Calculated properties

At the r2SCAN+rVV10 level, KCrSb (P4/nmm) shows a bulk modulus of 28 GPa.
At the vdW-DF3-opt2 level, LiMoO₃ (R3c) shows a calculated band gap of 0.00 eV.
According to the learned potential PET-MAD, at its own relaxed structure and not DFT's, Zn₃HfO₅ (Cmcm) has a volume in a learned potential, at its own relaxed structure of 10.21 Å³ per atom, a formation energy in a learned potential, at its own relaxed structures of -2.218 eV per atom and an energy above rivals in a learned potential, at its own relaxed structures of 159 meV per atom.
According to r2SCAN+U, FeTiB₂O₆ (P-1) has a volume of 10.3 Å³ per atom.
At the r2SCAN meta-GGA level, CuSiO (C222) shows a formation energy of -1.45 eV per atom.
According to r2SCAN meta-GGA, GaTaO₂ (P-6m2) has a formation energy of -2.01 eV per atom.
At the r2SCAN+rVV10 level, Cu2Se (P4212) shows a shear modulus of 24 GPa and a Young's modulus of 58 GPa.
According to r2SCAN+rVV10, scandium(III) selenide (Sc₂Se₃) (C2/m) has a density of 4.57 g/cm³ and a cohesive energy of 5.28 eV/atom. In the lab, Sc2Se3 (Fddd) shows a cohesive energy of 4.91 eV per atom (heats of formation). In the lab, Sc2Se3 (Sc2S3 type, orthorhombic, Fddd) shows a density of 4.55 g/cm³ (298 K).
At the r2SCAN+rVV10 level, Sn3S5 (Pm) shows a density of 4.55 g/cm³, an energy above competing phases of 22 meV/atom, a cohesive energy of 3.72 eV/atom and a states at Fermi level of 0.06 per eV per atom.
At the r2SCAN meta-GGA level, Y4Fe3CoB4 (P-4m2) shows a shear modulus of 51 GPa and a Young's modulus of 127 GPa.
At the r2SCAN meta-GGA level, Li₂AcV₂O₆ (Pmma) shows a volume of 10.9 Å³ per atom.
According to r2SCAN meta-GGA, NaFeGeO₄ (Pnma) has a density of 5.06 g/cm³, an energy above competing phases of 46 meV/atom and a cohesive energy of 4.79 eV/atom.
According to r2SCAN meta-GGA, Sc4In2O9 (P-3c1) has a shear modulus of 79 GPa and a Young's modulus of 208 GPa.
At the r2SCAN+U level, MnFeSc2O6 (P31m) shows a gain of the lowest order found, collinear or not, over the try's own of 11.4 meV per magnetic atom, a gain of a non-collinear order with the crystal held of 12.6 meV per magnetic atom, an angle between the nearest spins that lie on no one line of 120 °, a gain of a non-collinear order over the lowest collinear one of 11.4 meV per magnetic atom, a gain of a non-coplanar order over the lowest flat or collinear one of 0.0 meV per magnetic atom and a lead of the lowest order, collinear or not, over parallel spins of 126 meV per magnetic atom.
According to r2SCAN meta-GGA, Sc3TiO2N2 (P4/mmm) (no spin) has a bulk modulus of 219 GPa.
At the r2SCAN meta-GGA level, Nb4VN5 (P63/mmc) shows a magnetic moment of 0.00 μB per atom.
At the r2SCAN+U level, barium cuprate (BaCuO₂) (Cmcm) shows a bulk modulus of 78 GPa. In the lab, BaCuO2 (Im-3m) shows a bulk modulus of 114 GPa.
At the r2SCAN meta-GGA level, Cs₃₅Au₃₆ (Pmm2) shows a density of 6.89 g/cm³, an energy above competing phases of 2 meV/atom, a cohesive energy of 2.43 eV/atom and a states at Fermi level of 0.02 per eV per atom.
At the HSE06+D3 level, thallium(I) selenide (Tl₂Se) (P31m) shows a volume of 29.6 Å³ per atom.
At the r2SCANh level, ferric phosphate (FePO₄) (P-1) shows a largest atomic moment of 3.90 μB, a magnetisation of 0.00 T and a lead of parallel spins over the best other order of -22 meV per magnetic atom. Measurements on FePO4 (Pnma) find an ordered moment of 4.15 μB (for Fe, at 2 K, by neutron diffraction, on a powder).
According to HSE06 hybrid DFT, yttrium orthoferrite (YFeO₃) (R3c) has a calculated band gap of 3.99 eV. In the lab, YFeO3 (Pnma) shows a band gap of 2.6 eV.
At the r2SCAN meta-GGA level, K2NiF4-type Ba2RuO4 (I4/mmm) shows a shear modulus of 58 GPa and a Young's modulus of 149 GPa.
At the r2SCAN meta-GGA level, Mg₃Mn₂N₄ (Cm) shows a volume of 10.5 Å³ per atom.
At the r2SCAN+rVV10 level, NbVO₄F₂ (P2₁/c) shows a density of 4.03 g/cm³, an energy above competing phases of 6 meV/atom and a cohesive energy of 6.01 eV/atom.